{"compound": "Sr2YSbO6", "space_group": "Fm-3m", "method": "WC", "mean electron effective mass [electron masses]": 0.36}
{"compound": "orthorhombic ordered Ge0.125Si0.875", "space_group": "Amm2", "system": "uniaxial strain ∥ [001]: +1%, transverse dimensions constant", "method": "HSE06", "calculated band gap [eV]": 1.11}
{"compound": "cubic MnPd3", "space_group": "Pm-3m", "method": "LDA", "density [g/cm³]": 11.22, "mean distance to the nearest neighbour [Å]": 2.695, "lattice constant a [Å]": 3.811, "mean distance from the Pd site to its 12 nearest neighbours [Å]": 2.695}
{"compound": "orthorhombic Ba3HfTi2O9", "space_group": "Amm2", "system": "-1% [001] uniaxial strain", "method": "PBE", "mean electron effective mass [electron masses]": 0.84}
{"compound": "trigonal ordered Zn0.5Hg0.5Se0.5Te0.5", "space_group": "P3m1", "method": "Stillinger-Weber (force field)", "volume [Å³ per atom]": 27.7}
{"compound": "PbSnO2", "system": "2D sheet", "method": "LDA", "ionization potential [eV]": 4.85}
{"compound": "orthorhombic YSc2In2N5", "space_group": "Immm", "system": "under biaxial strain of -1% in the (100) plane", "method": "PBEsol", "mean electron effective mass [electron masses]": 0.62}
{"compound": "hexagonal BaAgBi", "space_group": "P63/mmc", "system": "pressure: 1 GPa", "method": "r2SCAN", "volume [Å³ per atom]": 32.6, "lab value": "BaAgBi (P63/mmc) at ambient pressure: volume 32.39 Å³/atom (diffraction)"}